Calculated properties

formula & space group & system & experimental value & method & remark & result \\
\hline
NbVO$_{4}$ & Cmmm, orthorhombic & - & - & PBEsol & - & density of states within about 0.2 eV of the Fermi level 0.592 states/eV per atom; spin polarisation near the Fermi level 84.71 %; largest spin moment on one atom 1.290 μB \\
SnSi4Ge5 & I-4 & -0.5% uniaxial strain along [001] & - & AM05 & doubtful & mean electron mass 0.27 electron masses \\
Mn$_{2}$Co$_{3}$S$_{2}$ & R-3m, rhombohedral & - & - & PBEsol & - & density of states within about 0.2 eV of the Fermi level 0.810 states/eV per atom; spin polarisation near the Fermi level 57.45 %; largest spin moment on one atom 3.444 μB \\
germanium(II) telluride & - & nanosheet, strained +1% along both in-plane axes & - & PET-MAD-S 1.6 (machine-learned potential) & without LO-TO splitting & top optical phonon 200 cm⁻¹ \\
NaLiLa2Ti4O12 & P1 & - & - & MACE-MPA-0 (machine-learned potential) & - & volume 11.8 Å³ per atom \\
Ti$_{2}$SiGe & Pmmm, orthorhombic & - & - & r2SCAN & - & density of states within about 0.2 eV of the Fermi level 0.540 states/eV per atom \\
α-stannous selenide & Pnma, orthorhombic & biaxial ε$_{∥}$ = +2.4%, (100) plane & unstrained SnSe (Pnma): smallest direct gap = 1.3 eV (bulk) & GW (G0W0@PBE) & - & calculated smallest direct gap 1.203 eV \\
Ru$_{6}$Ta$_{5}$Ti & P2/m, monoclinic & external pressure of 12 GPa & - & r2SCAN+rVV10 & - & calculated band gap 0.00 eV \\
CeOSe & F-43m, cubic & - & - & AM05 & - & hole mass (harmonic mean over directions) 1.162 m_e \\
In$_{5}$P$_{4}$As & Imm2, orthorhombic & uniaxially strained by +1.5% along [010] & - & PBE & - & energy relative to the unstrained cell 1.487 meV/atom; uniaxial stress, positive in tension 1.170 GPa \\
GeSSe & - & sheet & - & PBE & - & mean in-plane Young's modulus of the sheet 75.35 N/m \\
Hg5S2SeTe2 & I4mm & - & - & MACE-MPA-0 (machine-learned potential) & - & lowest optical phonon at the zone centre (negative if imaginary) -36.83 cm⁻¹ \\
AgMo & Cmmm, orthorhombic & uniaxially strained by +1% along [001] & - & LDA & - & density of states within about 0.2 eV of the Fermi level 0.676 states/eV per atom; mean Fermi velocity 5.657 10⁵ m/s \\
In2NAs & P3m1 & +0.75% biaxial strain in the (0001) plane & - & PBE & - & lattice constant a 3.967 Å; lattice constant c 19.71 Å; density 5.910 g/cm³; mean distance to the nearest neighbour 2.341 Å; shortest distance from In to its first shell of neighbours 2.171 Å; longest distance from In to its first shell of neighbours 2.642 Å \\
InSc$_{2}$YN$_{4}$ & I-4m2, tetragonal & +2.25% biaxial strain in (001), no Poisson relaxation & - & PBEsol & - & mean in-plane stress, positive in tension 8.699 GPa \\
YScTaNbO8 & P2 & - & - & r2SCAN & - & hole mass (harmonic mean over directions) 2.042 m_e \\
CsCl-type LiHg & Pm-3m & +1.5% uniaxial strain along [110] & - & PET-OMat-S (machine-learned potential) & without LO-TO splitting & top optical phonon 248 cm⁻¹ \\
antifluorite dipotassium selenide & Fm-3m, cubic & biaxial ε$_{∥}$ = +1.5%, (001) plane & - & GW (G0W0@PBE) & - & calculated smallest direct gap 3.873 eV \\
gallium mononitride & - & uniaxially strained by +1% along [11-20] & unstrained GaN (wurtzite, P63mc): electron mass = 0.2 m_e (300 K) & LDA & - & mean electron mass 0.16 electron masses \\
gallium monoarsenide & - & biaxial ε$_{∥}$ = -1%, (001) plane & - & SevenNet-0 (machine-learned potential) & - & energy relative to the unstrained cell 1.247 meV/atom; mean in-plane stress, positive in tension -0.844 GPa \\
wurtzite cadmium(II) telluride & P6$_{3}$mc, hexagonal & biaxial ε$_{∥}$ = +1%, (0001) plane & unstrained CdTe (F-43m): volume = 34.01 Å³/atom (diffraction) & revPBE & - & volume 37.6 Å³ per atom \\
TiCs$_{4}$Se$_{4}$ & P-43m, cubic & - & - & LDA & - & volume 37.6 Å³ per atom \\
CuRuTaTi & F-43m, cubic & - & - & PET-OMAD-S (machine-learned potential) & without LO-TO splitting & top optical phonon 215 cm⁻¹ \\
MgZnTe2 & P3m1 & +0.8% biaxial strain in the (0001) plane & - & PBEsol & - & volume 30.9 Å³ per atom \\
In$_{4}$Sb$_{3}$As & P3m1, trigonal & fixed Ga$_{4}$Sb$_{3}$As cell & - & PBE & - & density of states within about 0.2 eV of the Fermi level 0.028 states/eV per atom \\
AuCd$_{2}$Ag$_{4}$Pd & R-3m, rhombohedral & - & - & BLYP & - & energy of formation -0.09 eV per atom \\
selenium disulphide & C2, monoclinic & P1 ordered phase, 33% dissimilar pairs & - & LDA & - & energy of formation -0.05 eV per atom \\
GaScMgO$_{4}$ & R3m, rhombohedral & uniaxially strained by +4.5% along [0001] & - & PET-OMat-S (machine-learned potential) & - & energy relative to the unstrained cell 11.60 meV/atom; uniaxial stress, positive in tension 7.106 GPa \\
Ga$_{3}$PAs$_{2}$ & P3m1, trigonal & biaxial ε$_{∥}$ = +1.5%, (0001) plane & - & GFN1-xTB (tight binding) & - & lowest optical phonon at the zone centre (negative if imaginary) 47.09 cm⁻¹ \\
6H-zinc monosulfide & - & biaxial ε$_{∥}$ = +0.8%, (0001) plane & - & PBEsol & - & strain normal to the (0001) plane -0.519 % \\
Zn$_{3}$MgSe$_{4}$ & Cm, monoclinic & - & - & MACE-MPA-0 (machine-learned potential) & without LO-TO splitting & top optical phonon 278 cm⁻¹ \\
rutile FeF2 & P42/mnm & +0.5% uniaxial strain along [001] & FeF2 (amorphous): saturation moment per atom = 1.3 μB (film, approximate; saturated at high field, below 21 K, magnetization) & PBE & - & net moment 0.00 μB per atom \\